Simulation summary

compound	symmetry	case	functional	remark	result	experimental value
hexagonal TaMn2	P6_3/mmc, No. 194	-	optB86b-vdW	-	unit-cell parameter a 4.770 Å; cell parameter along the c axis 7.859 Å	a = 4.852, c = 7.911 Å (MgZn2 type (C14))
hexagonal SrFe12O19	P6_3/mmc, No. 194	-	revPBE+D3	D3 may have made this false	cell volume per atom 10.6 Å3/atom	volume = 10.39 Å³/atom (diffraction)
aragonite CaCO3	Pnma, No. 62	-	revPBE+D3	-	electronic part of the relative permittivity (ε_el) 2.87	CaCO3 (calcite, R-3c): electronic permittivity = 2.182 (along c, extrapolated from visible refractive index, refractive index dispersion)
β-Ga2O3	-	-	optB86b-vdW	-	cell volume per atom 10.8 Å3/atom	volume = 10.44 Å³/atom (273 K, diffraction)
LaRu4P12	Im-3	-	r²SCAN+rVV10	-	cohesive energy 5.12 eV per atom	-
alpha-CsCl	-	-	hybrid DFT (HSE06)	-	cell volume per atom 36.4 Å3/atom	volume = 34.84 Å³/atom (diffraction)
NdPt2	Fd-3m	-	r²SCAN+rVV10	-	formation enthalpy -1.13 eV per atom	formation enthalpy = -293.8 kJ/mol (powder, direct synthesis calorimetry)
ThO2	Fm-3m	-	AM05	-	cell volume per atom 14.4 Å3/atom	volume = 14.63 Å³/atom (diffraction)
HgTe	F-43m	-	RPBE	-	formation enthalpy -0.06 eV per atom	formation enthalpy = -33.9 kJ/mol (298 K)
tetrahedrite Cu12Sb4S13	-	r2SCAN-optimized structure	HISS	-	calculated band gap 0.00 eV	-
spinel CuRh2S4	Fd-3m, No. 227	-	SCAN	-	unit-cell parameter a 9.787 Å	a = 9.79 Å (cubic spinel, ceramic, X-ray diffraction)
cubic NaI	Fm-3m, No. 225	-	HSE06+D3	-	calculated smallest direct band-gap energy E_g,dir 4.95 eV	band gap = 5.9 eV (300 K, Tl-activated scintillator)
3C-AlN	-	-	r²SCAN+rVV10	-	TO(Γ) frequency 667 cm^-1	zone-centre TO phonon = 655 cm⁻¹ (zincblende)
orthorhombic BaHo2ZnO5	Pnma, No. 62	-	r²SCAN+D3	-	total (electronic + ionic) dielectric constant 17.9	static permittivity = 17.2 (ceramic, at 9.8 GHz)
CsCl-type TmAu	Pm-3m, No. 221	-	revPBE+D3	-	cell volume per atom 21.3 Å3/atom	volume = 21.73 Å³/atom (diffraction)
corundum-type Mg4Ta2O9	-	-	DFT (r2SCAN)	-	unit-cell parameter a 5.149 Å; cell parameter along the c axis 14.016 Å	a = 5.161, c = 14.043 Å